Formula & Space group & Method & Average volume per atom [Å³/atom] & expt. \\
\hline
LaMg3N3 & C2/m & DFT (r2SCAN) & 14.1 & - \\
layered perovskite strontium orthotitanate & - & DFT (r2SCAN) & 13.6 & volume 13.58 Å³/atom (diffraction) \\
ScMg$_3$TiSb$_4$ & P6$_3$/mmc, hexagonal & r2SCAN+rVV10 & 23.7 & - \\
MnIr$_2$B & R3m, rhombohedral & DFT (r2SCAN) & 12.4 & - \\